trigonal Ba2SrAs2 (space group P-3m1), +1.5% biaxial strain parallel to (0001) / AM05 / lowest optical phonon at the zone centre (negative if imaginary) 70.47 cm⁻¹
rhombohedral ScNaSe2 (space group R3m) / MACE-MPA-0 (machine-learned potential) / energy of formation -1.51 eV per atom
trigonal PdAuNiSn (space group P3m1) / r2SCAN meta-GGA / energy of formation -0.05 eV per atom
rhombohedral CsSbS2 (space group R-3m) / r2SCAN meta-GGA / volume 29.4 Å³ per atom [observed: CsSbS2 (P21/c): volume 32.64 Å³/atom (diffraction)]
CdSnGeZnO4 (space group Pm), +3% shear strain between [010] and [001] / optB86b-vdW / energy relative to the unstrained cell 1.064 meV/atom / shear stress 0.772 GPa
InBr2Cl (space group C2) / r2SCAN+D3(BJ) / energy of formation -1.30 eV per atom
cubic Fe3Al (space group Fm-3m), +1% biaxial strain parallel to (001) / HSE06 hybrid DFT / net moment 2.06 μB per atom [observed: unstrained Fe3Al (Fm-3m): saturation moment per atom 1.3 μB]
orthorhombic V8NiPd (space group Cmmm) / PET-OMat-S (machine-learned potential) / volume 13.4 Å³ per atom
Sr2AuP (space group Fm-3m) / DFT (PBEsol) (remark: without LO-TO splitting) / top optical phonon 156 cm⁻¹
Ti2IrB2 (space group P4/mbm) / DFT (PBEsol) / energy of formation -1.00 eV per atom
trigonal BaCoSiO6 (space group P312), constrained to the BaIrSiO6 lattice / r2SCAN meta-GGA (remark: without LO-TO splitting) / top optical phonon 695 cm⁻¹
tetragonal Ba2LiAuO4 (space group P4/mmm) / DFT (PBEsol) / lowest optical phonon at the zone centre (negative if imaginary) 75.56 cm⁻¹
rhombohedral NiAuAl2 (space group R3m) / PET-OMat-S (machine-learned potential) / lowest optical phonon at the zone centre (negative if imaginary) 73.91 cm⁻¹
Al2B2SbAs3 (space group Cm) / r2SCAN meta-GGA / lowest optical phonon at the zone centre (negative if imaginary) 39.83 cm⁻¹
tetragonal K2CdSnS4 (space group I-4) / DFT (PBEsol) (remark: doubtful: the cell is unstable against strain in DFT) / elastic constant C11 58.12 GPa / elastic constant C12 21.68 GPa / elastic constant C13 19.27 GPa / elastic constant C33 19.34 GPa / elastic constant C44 9.94 GPa
tetragonal B2NP (space group I-42d) / PET-MAD-S 1.6 (machine-learned potential) / shear modulus (Hill average) 222.7 GPa / Young's modulus (Hill average) 509.2 GPa / elastic constant C11 497.1 GPa / elastic constant C12 107.2 GPa / elastic constant C13 118.5 GPa / elastic constant C33 458.6 GPa
monoclinic ZrMoTi2Si4 (space group Pm) / r2SCAN+SOC / energy of formation -0.68 eV per atom
cubic Cu4AlSn (space group F-43m) / DFT (PBEsol) / bulk modulus 124 GPa
trigonal In5AlP6 (space group P3m1) / DFT-LDA / volume 24.0 Å³ per atom
kesterite-type Cu2ZnSnS4 / HSE06 hybrid DFT / computed band gap 1.43 eV
SrTa2O6 (space group C2/m) / DFT (PBEsol) / computed band gap 4.14 eV [observed: SrTa2O6 (Pnma): band gap 4.4 eV (powder, diffuse-reflection absorption spectroscopy)]
tetragonal Cs2RuO2Cl4 (space group I4/mmm) / MACE-MPA-0 (machine-learned potential) / shear modulus (Hill average) 5.27 GPa / Young's modulus (Hill average) 13.68 GPa / elastic constant C11 17.75 GPa / elastic constant C12 6.60 GPa / elastic constant C13 8.16 GPa / elastic constant C33 20.86 GPa
orthorhombic NiCd3O4 (space group Pmmm) / r2SCAN meta-GGA / volume 12.1 Å³ per atom
Rb2CaMgAs2 (space group P-4m2) / N12 / bulk modulus 22 GPa